At the DFT-PBEsol level, Pt9Mn2Hf (P-3m1, No. 164) shows a formation energy per atom of -0.56 eV/atom.
According to MS2, SnAuAs (R3m, No. 160) has a formation energy per atom of 0.09 eV/atom.
According to DFT (r2SCAN), In4Na2ICl5 (C2/m, No. 12) has a formation energy per atom of -1.23 eV/atom.
According to PBEsol+D3, Cu2Sn (P-3m1) has a formation energy per atom of 0.14 eV/atom.
According to DFT-PBEsol, NiSrSi2 (R-3m, No. 166) has a formation energy per atom of -0.61 eV/atom.
At the DFT (r2SCAN) level, CaSrNBr (P6_3mc, No. 186) shows a formation energy per atom of -1.61 eV/atom.
At the r2SCAN+SOC level, HfGe (Fm-3m, No. 225) shows a formation energy per atom of -0.69 eV/atom.
At the DFT (r2SCAN) level, K2Cs2SSe (P4mm) shows a formation energy per atom of -1.12 eV/atom.
According to PET-OMat-S+D3(BJ) (machine-learned potential), In2GaAlSbAs3 (P1) has a formation energy per atom of -0.19 eV/atom.
According to optB86b-vdW, La2Sr2O2S3 (C2/m, No. 12) (remark: doubtful: it includes the strain energy of another functional's geometry) has a formation energy per atom of -2.75 eV/atom.
According to PET-OMat-S (machine-learned potential), Cd5MgSe4Te2 (P3m1, No. 156) has a formation energy per atom of -0.65 eV/atom.
According to PET-OMat-S (machine-learned potential), beta-Si3N4 (P6_3/m, No. 176) has a formation energy per atom of -1.16 eV/atom. As measured, it has a formation enthalpy of -828 kJ/mol, or -1.226 eV/atom (powder, 298.15 K, fluorine combustion calorimetry).
At the hybrid DFT (HSE06) level, Al3La2Ge (P-6m2, No. 187) (remark: doubtful: it includes the strain energy of another functional's geometry) shows a formation energy per atom of -0.69 eV/atom.
At the DFT-PBEsol level, Ir2CaSiGe (I4mm, No. 107) shows a formation energy per atom of -0.82 eV/atom.
According to DFT (LDA), ZnSe (P4_2/mnm, No. 136) has a formation energy per atom of -0.62 eV/atom. As measured, ZnSe (F-43m) has a formation enthalpy of -163 kJ/mol.
According to r2SCAN-L, GaW2Ti (P4/mmm, No. 123) has a formation energy per atom of -0.04 eV/atom.
According to vdW-DF-cx, AgAcOSe (P4/nmm, No. 129) has a formation energy per atom of -2.08 eV/atom.
According to DFT (r2SCAN), MgSn4Se5 (C2/m) has a formation energy per atom of -0.59 eV/atom.
At the hybrid DFT (HSE06) level, Al2NiCo (Pmc2_1, No. 26) (remark: doubtful: it relaxed to a cell whose proportions differ from the given one's by over 8%) shows a formation energy per atom of -0.36 eV/atom.
At the hybrid DFT (HSE06) level, HfTlS2Cl (P2_1/m, No. 11) shows a formation energy per atom of -1.48 eV/atom.
According to DFT (LDA), Li2H6S3O (Cm, No. 8) (remark: doubtful: it includes the strain energy of another functional's geometry) has a formation energy per atom of -0.74 eV/atom.
At the PET-MAD-S 1.6 (machine-learned potential) level, ZnCd2STe2 (Imm2, No. 44) shows a formation energy per atom of -0.64 eV/atom.
According to vdW-DF-cx, NbHf2Te6 (P-31m, No. 162) has a formation energy per atom of -0.69 eV/atom.
According to hybrid DFT (HSE06), Pb2Ru (I4/mcm, No. 140) has a formation energy per atom of 0.19 eV/atom.